Computed values

| crystal | symmetry | system | functional | remark | result | measured |
|---|---|---|---|---|---|---|
| trigonal WTaSi2C4 | P3m1, No. 156 | - | DFT (r2SCAN) | - | lowest optical-branch frequency at the BZ center (negative for an imaginary mode) 65.16 1/cm | - |
| trigonal Cd3Se2Te | P3m1, No. 156 | (0001) biaxial strain, ε = -1.5% | hybrid DFT (HSE06) | - | cell parameter a 4.378 angstrom; c-axis lattice parameter 22.05 angstrom; density ρ 5.652 g/cc; average nearest-neighbor distance ⟨d_NN⟩ 2.679 angstrom; shortest Cd nearest-neighbour distance 2.650 angstrom; longest Cd bond length in the first coordination shell 2.835 angstrom | - |
| tetragonal Sc2GaSi2 | P4/mbm, No. 127 | - | DFT (r2SCAN) | - | bulk resistivity at room temperature 26.3 μΩ-cm | - |
| monoclinic SrZn2F6 | C2/m, No. 12 | (001) biaxial strain, ε = +1.2% | r2SCAN+D3(BJ)-ATM | - | computed band-gap energy 5.14 eV | - |
| tetragonal MnAl2 | P4/mmm, No. 123 | - | hybrid DFT (HSE06) | doubtful | average volume per atom 17.9 Å³/atom | - |
| tetragonal Li2O (lithia) | P4_2/mnm, No. 136 | under uniaxial strain of +1.5% in the [100] direction | DFT (r2SCAN) | doubtful: the cell isn't fully relaxed | average volume per atom 9.3 Å³/atom | unstrained Li2O (Fm-3m): volume 8.23 Å³/atom (diffraction) |
| ZrNi2Si2 | I4/mmm | +0.75% uniaxial strain along [001] | BLYP | - | DOS within ~0.2 eV of E_F 0.606 states/eV per atom; E_strain 0.357 meV per atom; uniaxial stress (+ tensile, − compressive) 1.152 GPa | - |
| hexagonal Li3Sr3P2Sb | P-62m, No. 189 | - | PET-OMAD-S (machine-learned potential) | - | elastic stiffness coefficient c44 38.20 GPa; Poisson's ratio (Voigt–Reuss–Hill average) 0.200; longitudinal wave speed c_L in a polycrystal 4.659 km s⁻¹; transverse wave speed c_T in a polycrystalline solid 2.854 km s⁻¹; Θ_D (elastic) 329.3 K | - |
| hcp Fe | P63/mmc | +1.5% biaxial strain in the (11-20) plane, other dimensions held | r2SCAN+rVV10 | - | DOS within ~0.2 eV of E_F 1.220 states/eV per atom; mean magnitude of the group velocity on the Fermi surface 3.684 10⁵ m/s; E_strain 10.64 meV per atom; average in-plane stress (tensile positive) 11.06 GPa | - |
| trigonal ordered AlP0.5As0.375Sb0.125 | P3m1, No. 156 | under uniaxial strain of -2.25% in the [11-20] direction | GFN1-xTB (tight binding) | - | E_strain 2.820 meV per atom; uniaxial stress (+ tensile, − compressive) -1.980 GPa | - |
| tetragonal MgAl2GeN4 | I-42m, No. 121 | - | DFT (PBEsol) | doubtful | hole effective mass (harmonic mean over directions) 0.706 mₑ | - |
| trigonal CdZn2Se3 | P3m1, No. 156 | 4.5 GPa | DFT (LDA) | - | average volume per atom 22.2 Å³/atom | - |
| triclinic ordered Cu2ZnSiSe2.5S1.5 | P1, No. 1 | sheared by +2.25% between the [001] and [100] axes | DFT (r2SCAN) | - | average nearest-neighbor distance ⟨d_NN⟩ 2.250 angstrom; shortest Cu nearest-neighbour distance 2.256 angstrom; longest Cu bond length in the first coordination shell 2.446 angstrom | - |
| YNi4Sn | Cmmm | - | rSCAN | doubtful: it includes the strain energy of another functional's geometry | formation enthalpy -0.38 eV/atom | - |
| tetragonal Mn2GaGe | I4mm, No. 107 | - | AM05 | - | computed band-gap energy 0.00 eV | - |
| rhombohedral ordered Ga0.25Al1.75NAs | R3m, No. 160 | - | r2SCAN+D3(BJ)-ATM | doubtful: it includes the strain energy of another functional's geometry | formation enthalpy -0.60 eV/atom | - |